Calculated properties

PBEsol run on Co2 O1 S1 Sb2 [Pm, no. 6], (010) in-plane biaxial strain of -0.75% finished: calculated VBM–CBM gap = 0.00 eV
GW (G0W0 from PBE) run on LiOH [P4/nmm], -0.75% uniaxial strain along [100] finished: calculated VBM–CBM gap = 7.50 eV
PBE run on yttrium aluminum gallium nitride (YAl₂GaN₄) [I4/mmm, no. 139] finished: calculated VBM–CBM gap = 1.70 eV
PBE+D3 run on Al2 As1 P1 [R3m, no. 160], with the lattice vectors of Ga₂PAs finished: calculated VBM–CBM gap = 1.48 eV
r²SCAN run on NaCl-type SnSb, under uniaxial strain of +2% in the [111] direction, other dimensions fixed finished: calculated VBM–CBM gap = 0.00 eV [experiment: unstrained SnSb (alloy, R-3m): band gap 0 eV (metallic, no gap)]
LDA (VWN) run on TlInS3 [R3m] finished: calculated VBM–CBM gap = 0.00 eV
PBE0+D4 run on cesium copper bromide (CsCu₂Br₃) [Cmcm, no. 63], (001) in-plane biaxial strain of -2.4% finished: calculated VBM–CBM gap = 4.07 eV [experiment: unstrained CsCu2Br3 (Cmcm): optical gap 3.89 eV (powder, photoluminescence excitation peak at room temperature)]
GLLB-SC run on YInGa2Al2P6 [Cm], -0.8% biaxial strain in the (010) plane finished: calculated VBM–CBM gap = 2.25 eV
HSE06 run on Hf1 O8 Si1 Ti2 [Pm, no. 6] finished: calculated VBM–CBM gap = 3.34 eV
LDA run on AgIn₄ intermetallic [I4/mmm, no. 139], with the lattice vectors of CuIn₄ finished: calculated VBM–CBM gap = 0.00 eV
PBE+D3(BJ) run on 2H-WSe₂, at a pressure of 1 GPa finished: calculated VBM–CBM gap = 0.81 eV [experiment: WSe2 (P63/mmc) at ambient pressure: band gap 1.16 eV (single crystal, indirect, photocurrent spectroscopy)]
HSE06 run on α-YbH₂, uniaxially strained by -2% along [100] (remark: 4f levels left out) finished: calculated VBM–CBM gap = 3.52 eV
MS2 run on lanthanum rhodium germanide (LaRhGe₃) [I4mm, no. 107], (001) in-plane biaxial strain of +1% finished: calculated VBM–CBM gap = 0.00 eV [experiment: unstrained LaRhGe3 (I4mm): band gap 0 eV (a metal, no gap)]
r²SCAN run on Sc5AlN6 [C2/m] finished: calculated VBM–CBM gap = 0.53 eV
PBEsol run on Ge2 Si1 Sn3 [Cm, no. 8], uniaxially strained by -1.2% along [100] finished: calculated VBM–CBM gap = 0.00 eV
HSE06@PBE run on Be2 N4 Si1 Sn1 [Ama2, no. 40] finished: calculated VBM–CBM gap = 3.74 eV
HSE06@PBE run on Ge1 Hf2 N4 [Pm, no. 6] finished: calculated VBM–CBM gap = 2.41 eV
TPSS run on copper indium aluminum oxide (Cu₃In₂AlO₆) [C2/m, no. 12], at a pressure of 12 GPa finished: calculated VBM–CBM gap = 0.83 eV
PBEsol run on gallium aluminum arsenide (Ga₃AlAs₄) [R3m, no. 160] finished: calculated VBM–CBM gap = 0.64 eV [experiment: Ga0.75Al0.25As (alloy, F-43m): band gap 1.81 eV (film, 300 K, direct, reflectivity)]
PBE+D3(BJ) run on tin oxide (SnO) [Cmce, no. 64], optimized starting from the Cmc2_1 phase finished: calculated VBM–CBM gap = 1.18 eV [experiment: SnO (P4/nmm): band gap 0.7 eV]
revTPSS run on hafnium zirconium titanium silicide (HfZrTi₂Si₄) [Pm, no. 6], (001) in-plane biaxial strain of +3.6% finished: calculated VBM–CBM gap = 0.00 eV
r²SCAN+rVV10 run on ruthenium silicide (RuSi) [P2₁3, no. 198], with the lattice vectors of CoSi finished: calculated VBM–CBM gap = 0.27 eV
PBE run on monoclinic WO₃ [P2₁/c, no. 14] (remark: doubtful: the cell's symmetry or starting geometry may have kept it from a lower structure) finished: calculated VBM–CBM gap = 1.21 eV [experiment: band gap 2.6 eV]
TASK run on aluminum phosphide (AlP) [F-43m, no. 216], with the lattice vectors of AlAs finished: calculated VBM–CBM gap = 2.78 eV [experiment: unstrained AlP (F-43m): band gap 2.5 eV]